Task: estimate the PET-OMat-S (machine-learned potential) result for cubic ZrB.
Answer: incompressibility 161 GPa

Q: What does PET-OMat-S (machine-learned potential) give for CrFeAlSb (P2_1, no. 4) (-1% uniaxial strain along [001])?
A: The cell volume per atom is 15.0 Å^3/atom.

Q: What does DFT-PBEsol give for InB2AlP4 (Amm2, no. 38) (-1% uniaxial strain along [001])?
A: The strain energy Es is 0.923 meV per atom and the applied uniaxial stress (σ > 0 for tension) is -1.754 GPa.

Task: estimate the PBE+D3(BJ) result for Hf2Zr2Se5Te3 (Pm, no. 6) (+2.4% biaxial strain in the (100) plane, other dimensions held).
Answer: mean nearest-neighbor separation 2.729 Å, d_min(Zr–first shell) 2.677 Å and longest center-to-vertex distance in the Zr coordination polyhedron 2.927 Å

Q: What does PBE+D3(BJ) give for Mo3ReS7Te (Cm, no. 8) (+1.5% biaxial strain in the (100) plane)?
A: The calculated Eg is 0.00 eV.

Task: estimate the PET-OMat-S (machine-learned potential) result for YIn5N6 (C2/m, no. 12).
Answer: polycrystalline shear modulus in the Voigt-Reuss-Hill approximation 87.55 GPa, Hill-averaged Young's modulus 223.2 GPa, ν (Hill average) 0.275, longitudinal wave velocity of the polycrystalline aggregate 6.032 km/s, shear sound speed (polycrystalline) 3.363 km/s and Debye temperature derived from elastic moduli 469.9 K

Q: What does DFT-PBEsol give for KTlCr2F6 (Fm-3m) (+2% biaxial strain in the (001) plane)?
A: The cell volume per atom is 14.6 Å^3/atom.

Task: estimate the DFT-PBE result for Ni2AlAs (Pmc2_1, no. 26) (-2% biaxial strain in the (010) plane).
Answer: lattice constant a 3.523 Å, length of lattice vector b 5.836 Å, lattice constant c 5.212 Å, density ρ 6.798 g cm⁻³, mean nearest-neighbor separation 2.354 Å and d_min(Al–first shell) 2.394 Å

Task: estimate the DFT-HSE06 result for BSbO4 (I4_1/amd, no. 141).
Answer: calculated minimum vertical band gap 3.465 eV

Q: What does DFT (LDA) give for rock-salt HfN (Fm-3m) (at 5 GPa)?
A: The cell volume per atom is 10.9 Å^3/atom.
Experimentally, HfN (Fm-3m) at ambient pressure has a volume of 11.53 Å³/atom (diffraction).

Task: estimate the r²SCAN+D3(BJ) result for RuO4 (C2/c) (+1.5% biaxial strain in the (100) plane, other dimensions held).
Answer: CBM effective mass 2.41 m_0

Q: What does DFT-PBE give for HfNb3Si4 (Pmm2, no. 25)?
A: The cell volume per atom is 16.4 Å^3/atom.